TaCu3S3Te (R3m), applied [0001]–[1-100] shear of +3.38% by GW (G₀W₀@HSE06) => theoretical smallest direct gap 3.291 eV
Sn4GeTe5 (I4), applied [100]–[001] shear of +2.25% by HISS => theoretical smallest direct gap 0.537 eV, energy relative to the unstrained cell -4.313 meV/atom, shear stress -0.275 GPa
indium monoselenide (C2/m) by DSH => theoretical smallest direct gap 2.221 eV; vs experiment: InSe (rhombohedral, R3m): smallest direct gap = 1.35 eV
MoWSe4 (Cm), P = 2 GPa by HSE06+D3 => theoretical smallest direct gap 1.799 eV; vs experiment: MoWSe4 (alloy, P63/mmc) at ambient pressure: smallest direct gap = 1.6 eV (80 K, reflectance)
H3S2 (P1) by LMBJ => theoretical smallest direct gap 5.310 eV
TlY2CsSe4 (P-6m2), +0.5% strain applied along the [0001] axis by r2SCAN => theoretical smallest direct gap 2.729 eV
wurtzite MgSe (P63mc), -1.5% biaxial strain in the (10-10) plane by HSE06 => theoretical smallest direct gap 3.618 eV, energy relative to the unstrained cell 2.592 meV/atom, mean in-plane stress, positive in tension -1.047 GPa; vs experiment: unstrained MgSe (zinc blende, F-43m): band gap = 4.05 eV (300 K)
Sc2AlN3 (P-3m1), +0.8% biaxial strain in the (0001) plane by sX-LDA => theoretical smallest direct gap 2.856 eV
Ca3ZnO4 (Cmmm), -2.4% uniaxial strain along [001] by HSE06 => theoretical smallest direct gap 4.688 eV
barium selenide (R3m), fixed BaTe cell by DD-RSH-CAM => theoretical smallest direct gap 3.434 eV; vs experiment: unstrained BaSe (phase not stated): smallest direct gap = 3.66 eV (2 K, at X)
AlGa2InP4 (P3m1), fixed InGa2AlAs4 cell by r²SCAN+D3(BJ) => theoretical smallest direct gap 1.198 eV
GaAlSc2N4 (C2/m), +2.4% (001) biaxial strain by DD-r²SCANH => theoretical smallest direct gap 2.813 eV
Au2CaSiS4 (Pmn21) by HSE06 => theoretical smallest direct gap 3.075 eV
Sc3AlN4 (R-3m) by HSE06 => theoretical smallest direct gap 2.668 eV
Li3MoO3F3 (R3), +1% biaxial strain in the (0001) plane by DD-PBE0 => theoretical smallest direct gap 7.467 eV
BiLi2NaI6 (R3), +3% (0001) biaxial strain, out-of-plane dimension fixed by HSE06 => theoretical smallest direct gap 3.514 eV
MgCa2AsSb (Cmc2_1), P = 2 GPa by HSE06 => theoretical smallest direct gap 1.772 eV
PdFrH (Cmcm) by B1WC => theoretical smallest direct gap 2.038 eV
ferroelectric lithium tantalate (R3c), P = 5 GPa by HSE06 => theoretical smallest direct gap 5.579 eV; vs experiment: LiTaO3 (R3c) at ambient pressure: smallest direct gap = 4.9 eV (298 K)
Zn2Ba2OSe2F2 (I4/mmm) by sX-LDA => theoretical smallest direct gap 2.804 eV
silicon (P2_1/m), P = 4 GPa by HSE06 => theoretical smallest direct gap 0.772 eV; vs experiment: Si (Fd-3m) at ambient pressure: smallest direct gap = 3.43 eV (0 K, at zone centre)
AlGeO3 (P-31m), at 5 GPa by BLYP => theoretical smallest direct gap 3.742 eV
Cs2ZrCl6 (P-3m1), +1% uniaxial strain along [1-100] by HSE06 => theoretical smallest direct gap 5.068 eV, energy relative to the unstrained cell 0.185 meV/atom, uniaxial stress, positive in tension 0.177 GPa; vs experiment: Cs2ZrCl6 (Fm-3m): optical gap = 4.77 eV (nanostructure, UV-visible absorption onset)
SnSiO4 (I-4) by HSE06 => theoretical smallest direct gap 5.434 eV